Computed values

Formula; Space group; Case; Theory; Result; lab value
tetragonal CuCd2GaS4; I-42m, No. 121; -1.5% [001] uniaxial strain; mTASK; calculated lowest direct bandgap 1.826 eV; -
InSH; Pm; +2% uniaxial strain along [001], other dimensions held; rev-vdW-DF2; calculated lowest direct bandgap 1.498 eV; -
tetragonal SrAuTeF; P4/nmm, No. 129; -; CAM-B3LYP; calculated lowest direct bandgap 3.968 eV; -
trigonal Sn3Br4I2; P-3m1, No. 164; ε_biax = +1% in the (0001) plane; HSE; calculated lowest direct bandgap 2.629 eV; -
tetragonal Cs2NiBrCl5; I4mm, No. 107; -; r²SCAN; calculated lowest direct bandgap 0.741 eV; -
rhombohedral Y2C3N6; R-3c, No. 167; ε_biax = +3.6% in the (0001) plane; vdW-DF; calculated lowest direct bandgap 4.036 eV; -
HfZrGe2O8; P-42m; -; WC; calculated lowest direct bandgap 1.140 eV; -
PbCd3Se3Te; Pmm2; -; HSE; calculated lowest direct bandgap 2.339 eV; -
tetragonal Al5P2As3; I-4m2, No. 119; under an applied pressure of 4 GPa; PBEsol+D3(BJ); calculated lowest direct bandgap 1.362 eV; -
tetragonal CsLaSi2O6; P4/mmm, No. 123; in the unit cell of CsLaGe2O6; LDA; calculated lowest direct bandgap 0.414 eV; -
triclinic C4H20B4Cl2N2O6; P-1, No. 2; under an applied pressure of 3 GPa; rVV10; calculated lowest direct bandgap 3.750 eV; -
monoclinic CuNbO3; P21/c, No. 14; ε_biax = +1.6% in the (100) plane; PBE0; "calculated lowest direct bandgap 2.613 eV; optical transition energy (median) 7.115 eV"; unstrained CuNbO3 (C2/m): smallest direct gap 2.09 eV (powder, diffuse reflectance)
hexagonal RbAlAsH; P63mc, No. 186; -; HSE; "calculated lowest direct bandgap 2.947 eV; shear modulus (VRH average) 24.28 GPa; E_VRH 59.58 GPa; elastic constant C11 82.33 GPa; elastic constant C12 29.04 GPa; elastic constant C13 15.85 GPa"; -
ZnSe; -; -; GW (G0W0@PBE); calculated lowest direct bandgap 2.363 eV; band gap 2.82 eV
C8H26Al2N4; P-1; at 3 GPa; evGW0@r²SCAN; calculated lowest direct bandgap 6.554 eV; -
C16H4Cl4N4; P-1; -; r²SCAN; calculated lowest direct bandgap 1.742 eV; -
In3GaN4; R-3m; at 7.5 GPa; r²SCAN; calculated lowest direct bandgap 1.100 eV; -
tetragonal Bi2O2Se; I4/mmm, No. 139; -1.5% [100] uniaxial strain; r²SCAN; calculated lowest direct bandgap 1.732 eV; -
cubic RaCaScSbO6; F-43m, No. 216; -; RS-DDH; calculated lowest direct bandgap 5.902 eV; -
TlAsH4; C2; -; HSE; calculated lowest direct bandgap 2.370 eV; -
orthorhombic PbZn3Se3Te; Pmm2, No. 25; -; HSE; calculated lowest direct bandgap 2.488 eV; -
trigonal Li2CdSTe; P3m1, No. 156; ε_biax = +1.5% in the (0001) plane; LDA; calculated lowest direct bandgap 1.423 eV; -
orthorhombic Cs3NbO4; Imm2, No. 44; ε_biax = +0.75% in the (001) plane; GGA-PBEsol; calculated lowest direct bandgap 3.492 eV; -
tetragonal KLaHf2O6; P4/mmm, No. 123; -; revTPSS; calculated lowest direct bandgap 3.737 eV; -